| Formula | Space group | Case | Functional | Remark | Result | measured |
|---|---|---|---|---|---|---|
| sphalerite-type CdSe | - | - | rSCAN | - | theoretical minimum direct energy gap 1.027 eV | band gap 1.67 eV (zincblende) |
| Au2CuAl | I-4m2 | - | r2SCAN | - | theoretical energy band gap 0.0 eV | - |
| rock-salt CaSe | Fm-3m | -1% (001) biaxial strain | HSE06@PBE | - | theoretical energy band gap 3.0 eV | unstrained CaSe (NaCl type, Fm-3m): band gap 3.85 eV (single crystal, 2 K, indirect, X conduction band to Gamma valence band) |
| Sb2AlNAs2 | I-4m2 | - | SCAN | - | near-Fermi-level density of states (DOS, window half-width ≈ 0.2 eV) 0.360 states/eV per atom | - |
| MoP | P-6m2 | - | PBEsol | - | near-Fermi-level density of states (DOS, window half-width ≈ 0.2 eV) 0.384 states/eV per atom; average Fermi velocity 6.312 10⁵ m/s; arithmetic mean of the Voigt and Reuss shear moduli 145.6 GPa; Young's modulus E in the Hill approximation 362.9 GPa; C11 365.8 GPa; C12 131.2 GPa | - |
| rock-salt RbBr | Fm-3m | - | PBE | - | V/N 43 A^3/atom | volume 40.65 Å³/atom (diffraction) |
| zinc-blende AlAs | F-43m | - | GW (G0W0 from PBEsol) | - | theoretical minimum direct energy gap 2.893 eV | smallest direct gap 3.14 eV (zincblende, 300 K, transmission) |
| Ti2RuAl | Fm-3m | - | LDA | - | near-Fermi-level density of states (DOS, window half-width ≈ 0.2 eV) 0.941 states/eV per atom; average Fermi velocity 2.296 10⁵ m/s | - |
| TiAlN2 | P-4m2 | - | PBEsol | - | frequency of the lowest Γ-point optical mode (negative values denote imaginary frequencies) 251.0 cm⁻¹ | - |
| AlB2-type MgB2 | P6/mmm | - | PBEsol | - | electronic mean free path at room temperature 19.69 nm | - |
| cubic Laves phase LuAl2 | Fd-3m | - | LDA | - | near-Fermi-level density of states (DOS, window half-width ≈ 0.2 eV) 0.625 states/eV per atom | - |
| HfRhCoAl | P4mm | - | MACE-MPA-0 (machine-learned potential) | without LO-TO splitting | highest optical phonon frequency at Γ 300 cm⁻¹ | - |
| fcc Cu | - | -2.4% biaxial strain in (001), no Poisson relaxation | r2SCAN | - | ρ(300 K) 1 μΩ-cm | unstrained Cu (fcc, Fm-3m): resistivity 1.7 μΩ cm (298 K) |
| LaPb3 | Pm-3m | - | SCAN | - | V/N 30 A^3/atom | volume 30.16 Å³/atom (diffraction) |
| fcc Ca | Fm-3m | - | PBEsol | - | density 1.640 g cm⁻³; average nearest-neighbor distance ⟨d_NN⟩ 3.857 Å; cell length a 5.455 Å; ⟨d⟩ from the Ca site to its 12 NNs 3.857 Å | density 1.54 g/cm³ (given as relative density), a = 5.56 Å (fcc, X-ray diffraction) |
| TiMoCu2 | P4mm | - | EAM (force field) | doubtful: it relaxed to a cell whose proportions differ from the given one's by over 8% | frequency of the lowest Γ-point optical mode (negative values denote imaginary frequencies) 148.1 cm⁻¹ | - |
| ZrTa2C3 | P-3m1 | - | PBE | - | V/N 12 A^3/atom | - |
| TaNbC | P3m1 | - | r2SCAN | - | near-Fermi-level density of states (DOS, window half-width ≈ 0.2 eV) 0.244 states/eV per atom; average Fermi velocity 4.095 10⁵ m/s | - |
| ordered Cd0.5Zn0.5Se | P-4m2 | - | LDA | - | theoretical energy band gap 0.7 eV | Cd0.5Zn0.5Se (alloy, F-43m): band gap 2.1 eV (experimental value quoted from Adachi's 2009 compilation) |
| zinc-blende ZnSe | F-43m | -2.4% uniaxial strain along [001], other dimensions held | r2SCAN | - | strain energy E_s 3.631 meV atom⁻¹; uniaxial stress (tension positive) -2.224 GPa | - |
| defect chalcopyrite HgGa2Te4 | I-4 | - | PBE | - | formation energy per atom -0.3 eV atom⁻¹ | - |
| Hf2ZrTiN4 | I4/mmm | - | PET-OMat-S (machine-learned potential) | without LO-TO splitting | highest optical phonon frequency at Γ 522 cm⁻¹ | - |
| HfTi2C3 | P-3m1 | - | PET-OMat-S (machine-learned potential) | - | arithmetic mean of the Voigt and Reuss shear moduli 162.1 GPa; Young's modulus E in the Hill approximation 397.9 GPa; C11 457.2 GPa; C12 138.7 GPa; C13 139.0 GPa; C33 442.7 GPa | - |
| epsilon-Ti2N | - | +3.6% (001) biaxial strain | LDA | - | near-Fermi-level density of states (DOS, window half-width ≈ 0.2 eV) 0.496 states/eV per atom; strain energy E_s 44.26 meV atom⁻¹; average of the two in-plane principal stresses (tension taken as positive) 15.46 GPa | - |